First-principles data

DFT (PBEsol) gives ordered Cs0.5Rb1.5PdH4 [P-4, No. 81] an electron band mass of 1.03 mₑ.

DFT (LDA) predicts that AlB2-type VB2 [P6/mmm] (-2.4% biaxial strain in the (0001) plane, other dimensions held) has a lowest zone-center optical phonon frequency (negative if imaginary) of 528.2 1/cm.

DFT (r2SCAN) gives the indium nitride InN [P42/mnm, No. 136] (-1% biaxial strain in the (001) plane) an average volume per atom of 16.2 Å^3/atom. Experimentally, unstrained InN (P63mc) has a volume of 15.39 Å³/atom (diffraction).

PET-MAD-S 1.6 (machine-learned potential) gives ordered Hg0.5Zn0.5S0.75Te0.25 [R3m, No. 160] (-0.5% biaxial strain in the (11-20) plane) an energy relative to the unstrained structure of 0.283 meV per atom and a half-trace of the in-plane stress tensor (compression negative) of -0.425 GPa.

DFT (PBEsol) predicts that the barium calcium tantalum oxide Ba2CaTaO6 [C2/m, No. 12] has a formation enthalpy of -2.91 eV/atom.

PET-MAD-S 1.6 (machine-learned potential) predicts that InAlO3 [R3c] (-1.5% biaxial strain in the (0001) plane) has an energy relative to the unstrained structure of 7.260 meV per atom and a half-trace of the in-plane stress tensor (compression negative) of -7.742 GPa.

hybrid DFT (HSE06) gives the magnesium manganese selenide MgMnSe2 [P-4m2, No. 115] (-1% biaxial strain in the (001) plane) a harmonic average of the effective mass of holes over crystal directions of 0.431 mₑ and a maximum atom-resolved spin moment of 4.490 μ_B.

hybrid DFT (HSE06) gives Ag2HgSnSe3Te [Cm] a formation enthalpy of -0.31 eV/atom.

DFT (r2SCAN) predicts that Sn2GeSeTe2 [P3m1, No. 156] has a formation enthalpy of -0.22 eV/atom.

DFT (PBEsol) predicts that ordered SrAuP0.5As0.5 [P-6m2, No. 187] (-1.2% uniaxial strain along [11-20]) has an average volume per atom of 23.2 Å^3/atom.

GLLB-SC predicts that ordered Ba0.25Sr0.75ZrO3 [P-42m, No. 111] has an electron band mass of 0.74 mₑ.

PBEsol+SOC predicts that LaNi4Ag intermetallic [F-43m, No. 216] (on the lattice of LaPt4Ag) has a magnetization M of 0.22 Bohr magnetons per atom.